Calculated properties

K4Mo5O15(SeO3)2·2H2O in C2, monoclinic was studied in DFT (r2SCAN), where its mh* along c equals 15 m0.

C16H8Br6IS12 in P-1 was studied in r²SCAN+rVV10, where its volume per atom equals 16.9 Å3/atom. In experiments on it, the volume is 17.43 Å³/atom (293 K, diffraction).

Within DFT (r2SCAN), YMg2Au in Cmcm, orthorhombic is found to have a ρλ along the worst axis of 20.7 ×10⁻¹⁶ Ω m².

Within DFT (r2SCAN), Mg3Ga in I4/mmm, tetragonal is found to have an intensity reflection coefficient at 450 nm of 84 %, an intensity reflection coefficient at 550 nm of 86 %, an intensity reflection coefficient at 633 nm of 86 % and an intensity reflection coefficient at 650 nm of 86 %.

Within DFT (r2SCAN), Zr2Mn3Ga in R-3m, rhombohedral is found to have an elastic modulus c11 of 190 GPa, an elastic modulus c12 of 28.0 GPa, an elastic modulus c13 of 45.9 GPa, an elastic modulus c33 of 214 GPa, an elastic modulus c44 of 71.2 GPa and an elastic modulus c14 of 3.6 GPa.

Within DFT (r2SCAN), TiCu2Zn in P4/mmm is found to have a titanium site moment of 0.68 μB and a copper site moment of 0.03 μB.

Within r²SCAN+U, Ra2TiTaO6 in I4/mmm, tetragonal is found to have a density-of-states mass of conduction electrons of 1.8 m0, a conduction-band effective DOS at 300 K of 5.9e+19 per cm³, an energy offset of the next same-spin conduction band of 0.03 eV, a hole mass of 4.7 m0, a hole density-of-states effective mass of 9.9 m0 and an effective valence band density of states (300 K) of 7.9e+20 per cm³.

Sr4Pt in Pm-3m was studied in DFT (r2SCAN), where its bandgap calculated with spin–orbit coupling (SOC) equals 0.00 eV.

Within DFT (r2SCAN), K2Cu3P4O12F4 in P21/c is found to have an effective valence band density of states (300 K) of 5.6e+20 per cm³, a splitting between the top valence band and the next same-spin band of 0.00 eV and an absolute VBM↑–VBM↓ separation of 0.45 eV.

Within DFT (r2SCAN), VRuRhIr in Pmmm, orthorhombic is found to have an elastic modulus c11 of 457 GPa, an elastic modulus c12 of 243 GPa, an elastic modulus c13 of 230 GPa, an elastic modulus c22 of 473 GPa, an elastic modulus c23 of 219 GPa and an elastic modulus c33 of 484 GPa.

Within r²SCAN+rVV10, C18H14N4OS in P2_1, monoclinic is found to have a magnitude of the S quadrupole coupling constant of 27.8 MHz and a highest nuclear quadrupole resonance frequency of sulfur of 15.9 MHz.

Within r²SCAN+rVV10, C4H18Cl6Hg3N2O2S2 in P-1, triclinic is found to have a bulk modulus B of 25 GPa.

BaSr2SnO5 in Immm was studied in DFT (r2SCAN), where its mean Ba Bader volume equals 25.1 Å^3, its mean Sr Bader volume equals 17.0 Å^3, its mean Sn Bader volume equals 9.6 Å^3 and its mean O Bader volume equals 15.3 Å^3.

Within DFT (r2SCAN), YPd3Ga4 in P4/mmm is found to have a nearest-neighbour bond length d(Pd–Ga) of 2.51 angstrom and a nearest-neighbour bond length d(Y–Pd) of 3.21 angstrom.

HfNiCuZn in F-43m, cubic was studied in DFT (r2SCAN), where its D(EF) with spin-orbit interaction equals 0.61 per eV per atom and its E_coh with spin-orbit coupling equals 4.28 eV per atom.

Pd2Pt7GaSb2 in Cmmm, orthorhombic was studied in DFT (r2SCAN), where its D(EF) equals 0.71 per eV per atom.